Simulation summary

We ran HISS on Be substituting for Mg (site 3 of 3) in Mg5P8 [C2/m] (1 in 20) and found that its theoretical maximum bandgap in the neighbourhood of the Fermi energy is 1.579 eV and its theoretical ε(lowest unoccupied) − ε(highest occupied) is 1.579 eV. When Ge on the Cu site in wurtzite-stannite Cu₂HgS₄Si (1 of 8 replaced) is calculated with DFT (PBEsol), the theoretical maximum bandgap in the neighbourhood of the Fermi energy is 0.605 eV and the theoretical ε(lowest unoccupied) − ε(highest occupied) is 0.000 eV. We ran DD-r2SCANH on the neutral H interstitial in RbSTl [R3m, no. 160] (36 atoms per supercell) and found that its theoretical maximum bandgap in the neighbourhood of the Fermi energy is 1.649 eV, its net spin magnetisation per cell is 1 μ_B and its largest on-site spin moment is 0.119 μ_B. When a neutral vacant In site (site 3 of 3) in GaIn₅P₄Sb₂ [C222, no. 21] (24 atoms per supercell) is calculated with mBEEF, the theoretical maximum bandgap in the neighbourhood of the Fermi energy is 0.371 eV and the theoretical ε(lowest unoccupied) − ε(highest occupied) is 0.000 eV. We ran RS-DDH on GeO₃Zn ilmenite and found that its theoretical maximum bandgap in the neighbourhood of the Fermi energy is 5.138 eV and its theoretical ε(lowest unoccupied) − ε(highest occupied) is 5.138 eV. We ran r2SCANh on a neutral vacant In site in In₂MgSe₄ [P4̄2m, no. 111] (28 atoms per supercell) and found that its theoretical maximum bandgap in the neighbourhood of the Fermi energy is 1.194 eV, its theoretical ε(lowest unoccupied) − ε(highest occupied) is 0.000 eV, its net spin magnetisation per cell is 1 μ_B and its largest on-site spin moment is 0.155 μ_B. We ran r2SCAN+SOC on Cu on the Mg site in MgS₂TeZn₂ [Imm2, no. 44] (1 of 5 replaced) and found that its theoretical maximum bandgap in the neighbourhood of the Fermi energy is 1.288 eV and its theoretical ε(lowest unoccupied) − ε(highest occupied) is 0.000 eV. We ran hybrid DFT (HSE06) on Ge on the Al site (site 2 of 3) in Al₃In₂N₆Sc [Cm, no. 8] (1 of 9 replaced) and found that its theoretical maximum bandgap in the neighbourhood of the Fermi energy is 2.446 eV and its theoretical ε(lowest unoccupied) − ε(highest occupied) is 0.000 eV. When Ca on the Mg site in chalcopyrite As₂MgSi (1 of 16 replaced) is calculated with DFT (PBEsol), the theoretical maximum bandgap in the neighbourhood of the Fermi energy is 1.043 eV and the theoretical ε(lowest unoccupied) − ε(highest occupied) is 1.043 eV. As measured, undoped As2MgSi (I-42d) has a band gap of 1.83 eV. When Br₆InRb₂Sc [R3̄, no. 148] is calculated with hybrid DFT (HSE06), the theoretical maximum bandgap in the neighbourhood of the Fermi energy is 3.565 eV and the theoretical ε(lowest unoccupied) − ε(highest occupied) is 3.565 eV. We ran HISS on a neutral Fe antisite on the Li site in Ac₂FeLiO₆ [Fm3̄m, no. 225] (40 atoms per supercell) (remark: not the ground state) and found that its theoretical maximum bandgap in the neighbourhood of the Fermi energy is 0.748 eV, its theoretical ε(lowest unoccupied) − ε(highest occupied) is 0.000 eV, its net spin magnetisation per cell is 19 μ_B and its largest on-site spin moment is 3.864 μ_B. We ran RS-DDH on Be on the Mg site in MgO₂ [Pa3̄, no. 205] (1 of 16 replaced) and found that its theoretical maximum bandgap in the neighbourhood of the Fermi energy is 8.379 eV and its theoretical ε(lowest unoccupied) − ε(highest occupied) is 8.379 eV. In the lab, MgO2 (Pa-3) shows an optical gap of 4.41 eV (nanostructure, UV-Vis absorption).